Simulation summary

compound  space group  system  functional  result  lab value
fcc rhodium  -  -  BLYP  unit-cell edge length a 3.899 Å  a = 3.805 Å (fcc)
Ba$_{2}$NiWO$_{6}$ (barium nickel tungstate)  Fm-3m  -  revPBE  unit-cell edge length a 8.195 Å  a = 8.067 Å (powder XRD)
pyrochlore Y2Ti2O7  Fd-3m  on the r2SCAN structure  B3LYP  calculated electronic band gap 4.75 eV  -
Heusler Ni$_{2}$HfAl  -  -  r2SCAN+D4  Ni spin moment 0.00 Bohr magnetons  -